We ran r2SCAN on Fe2Al3 in I4/mmm and found that its magnetization M is 0.05 μB per atom. When CoPd3 in Pm-3m is calculated with r2SCAN, the magnetization M is 0.80 μB per atom. Experiment gives CoPd3 (alloy, Fm-3m) a saturation moment per atom of 0.85 μB (magnetic induction). When Mn5Si in Cmmm is calculated with AM05, the magnetization M is 0.53 μB per atom. We ran r2SCAN+D3(BJ) on Hf2S4Se4TaV in C2/m and found that its magnetization M is 0.17 μB per atom. We ran HISS on IrNi2 in P-6m2 (remark: doubtful: the cell isn't fully relaxed) and found that its magnetization M is 0.81 μB per atom. We ran MS2 on AlTi in Fd-3m and found that its magnetization M is 0.68 μB per atom. When AgErTe2 in R-3m is calculated with PBEsol, the magnetization M is 0.68 μB per atom. When AlMn3Si2 in Cmmm (keeping the Mn3Ga2Al lattice) is calculated with LDA, the magnetization M is 1.06 μB per atom. We ran r2SCAN on N2VZr in Pmma (keeping the ZrTiN2 lattice) and found that its magnetization M is 0.32 μB per atom. When InNdOSe2 in P4/nmm is calculated with PBEsol, the magnetization M is 0.58 μB per atom. When Cu4Mg2PtRu in I4/mmm is calculated with HSE06, the magnetization M is 0.18 μB per atom. When Cu3Au-type MnNi3 (uniaxial [001] strain of -1%) is calculated with r2SCAN, the magnetization M is 1.39 μB per atom. Experimentally, unstrained MnNi3 (Cu3Au type, Pm-3m) has a saturation moment per atom of 1.1 μB (0 K, ordered state). We ran HSE06 on BaCoCuIr in Cm and found that its magnetization M is 0.61 μB per atom. When CoPt3 in C2/m (+3.6% biaxial strain in the (001) plane) is calculated with LDA, the magnetization M is 0.72 μB per atom. As measured, unstrained Co0.25Pt0.75 (Pm-3m) has a saturation moment per atom of 0.61 μB. When ScSbNi2O6 in R3 is calculated with HISS (remark: not the ground state), the magnetization M is 0.40 μB per atom. We ran PBEsol+SOC on InGaAlVAs4 in Pm (+2.4% uniaxial strain along [100]) and found that its magnetization M is 0.25 μB per atom. We ran LDA on F6FeRh in R-3 and found that its magnetization M is 0.62 μB per atom. We ran PBEsol on Mg2ZnCu2O5 in Imm2 (on the lattice of Mg2ZnCd2O5) and found that its magnetization M is 0.20 μB per atom. We ran LDA on Pd5Ni in P4/mmm and found that its magnetization M is 0.33 μB per atom. We ran WC on L12 CrNi3 in Pm-3m and found that its magnetization M is 0.55 μB per atom. When MnOZr3 in Pm-3m is calculated with PBEsol, the magnetization M is 0.52 μB per atom. When PdNi2Ga in P4/mmm (+1.6% biaxial strain in the (110) plane) is calculated with PBEsol, the magnetization M is 0.19 μB per atom. We ran LDA on L21 AlCo2Nb and found that its magnetization M is 0.44 μB per atom. Experiment gives it a saturation moment per atom of 0.3375 μB. We ran r2SCAN on VPb2Cl6 in C2/m and found that its magnetization M is 0.33 μB per atom.